According to SevenNet-0 (machine-learned potential), Na2PdC2 (P-3m1) (at 5 GPa) has an average volume per atom of 16 A^3/atom. According to DFT (LDA), yttrium scandium aluminum nitride (YSc2AlN4) (P4/mmm) has an average volume per atom of 11 A^3/atom. According to rigid-ion Morse (force field), strontium scandium titanium oxide (SrSc2TiO6) (P4/mmm) has an average volume per atom of 13 A^3/atom. At the DFT-PBE level, the Pd-Ni compound Pd3Ni4 (R-3m) (treated as non-magnetic) (remark: doubtful: it includes the strain energy of another functional's geometry) shows a relative energy E_rel (FM-initialized state taken as zero) of 88.05 meV per Ni atom. At the DFT-PBE level, hexagonal ZnTe (P63mc) (biaxially strained by -0.5% in the (0001) plane) shows a lattice parameter a of 4.338 angstrom, a lattice parameter c of 7.194 angstrom, a crystallographic density Dx of 5.467 g/cm^3, a mean NN distance of 2.667 angstrom, a shortest Te–X distance (X in the first shell) of 2.667 angstrom and a maximum first-shell bond length around tellurium of 2.680 angstrom. Experiment gives unstrained ZnTe (F-43m) a density of 5.6 g/cm³. Experiment gives unstrained ZnTe (hexagonal high-temperature form, P63mc) a = 4.31, c = 7.09 Å (high-temperature form, above 430 C). At the DFT (LDA) level, manganese nickel tin sulfide (MnNi2SnS6) (Cm) (biaxially strained by +1.5% in the (001) plane) shows a density of states N(E) averaged over approximately EF ± 0.2 eV of 0.551 states/eV per atom. According to PBE0, rock-salt BaSe (Fm-3m) (+1.2% uniaxial strain along [111]) has a calculated bandgap of 3.5 eV. Experimentally, unstrained BaSe (Fm-3m) has a band gap of 3.7 eV. At the SevenNet-l3i5 (machine-learned potential) level, α-GaAsO4 (P3121) (biaxially strained by -2% in the (0001) plane) shows a strain energy per atom of 2.189 meV atom⁻¹ and a mean in-plane normal stress in the tension-positive convention of -1.233 GPa. According to PBE+D3(BJ), trigonal Te (P3121) has a bulk modulus B0 of 37 GPa. In the lab, it shows a bulk modulus of 24 GPa. According to DFT-r2SCAN, manganese aluminum telluride (MnAl2Te4) (Fmm2) has a magnetic moment per atom of 0.0 μB per atom. According to DFT-PBEsol, the Fe-Cu compound FeCu3 (P4/mmm) (biaxially strained by -1.2% in the (001) plane) has an εzz (z normal to the (001) plane) of 1.597 %. According to DFT-PBEsol, scandium yttrium nitride (Sc5YN6) (C2/m) (+2% [100] uniaxial strain) has a lattice parameter a of 14.27 angstrom, a lattice parameter b of 3.196 angstrom, a lattice parameter c of 6.406 angstrom, a crystallographic density Dx of 4.651 g/cm^3, a mean NN distance of 2.230 angstrom and a shortest Y–X distance (X in the first shell) of 2.321 angstrom. At the DFT-PBEsol level, the Nb-W-Mo compound Nb2WMo2 (C2/m) (+2.4% [010] uniaxial strain) shows an average volume per atom of 16 A^3/atom. According to DFT (LDA), berndtite (SnS2) (P-3m1) (biaxially strained by +0.5% in the (0001) plane) (remark: without LO-TO splitting) has a highest Γ-point phonon frequency of 333 cm-1. In the lab, unstrained SnS2 (P-3m1) shows a highest zone-centre phonon of 339 cm⁻¹ (single crystal, room-temperature far-infrared reflectivity). At the DFT-PBEsol level, the Mn-Sn compound Mn3Sn (P63/mmc) (biaxially strained by +1% in the (0001) plane) (remark: doubtful) shows a density of states N(E) averaged over approximately EF ± 0.2 eV of 0.980 states/eV per atom and a spin polarization near the Fermi level of 12.55 %. According to HSE06@PBE, Ge3Si3N8 (R3) (shear strain of +1.5% between the [0001] and [11-20] directions) has a calculated minimum direct band gap of 4.697 eV. At the DFT-PBE level, the Zn-Zr-Ni-In compound ZnZr2NiIn (Cmmm) (10 GPa) shows a density of states N(E) averaged over approximately EF ± 0.2 eV of 0.554 states/eV per atom. At the DFT-PBEsol level, hafnium zirconium nitride (HfZr5N6) (P-6m2) (biaxially strained by -1% in the (10-10) plane) shows an average volume per atom of 12 A^3/atom. At the DFT-PBEsol level, tin strontium ruthenium oxide (SnSrRu2O6) (Imm2) shows an average volume per atom of 12 A^3/atom. According to DFT-PBEsol, tantalum niobium vanadium nitride (Ta2Nb2VN5) (Imm2) (4 GPa) has a lattice parameter a of 3.037 angstrom, a lattice parameter b of 4.292 angstrom, a lattice parameter c of 15.42 angstrom, a crystallographic density Dx of 11.05 g/cm^3, a mean NN distance of 2.116 angstrom and a shortest V–X distance (X in the first shell) of 2.010 angstrom. According to DFT-PBEsol, Si7C6Ge (Cm) (2 GPa) has a calculated bandgap of 0.0 eV. At the DFT-PBE level, L21 MnCo2Ga shows a density of states N(E) averaged over approximately EF ± 0.2 eV of 0.589 states/eV per atom, an average vF of 1.918 10⁵ m/s, a spin polarization near the Fermi level of 67.50 % and a maximum spin magnetic moment on a single atom of 2.731 μ_B. As measured, MnCo2Ga (Fm-3m) has an ordered moment of 3 μB (L21, for Mn). According to PBE+D3(BJ), orthorhombic SiS2 (Ibam) (at 2 GPa) has a CBM effective mass of 0.72 m_0. According to SCAN, yttrium scandium aluminum nitride (Y2Sc5AlN8) (C222) has a ΔHf of -1.9 eV per atom.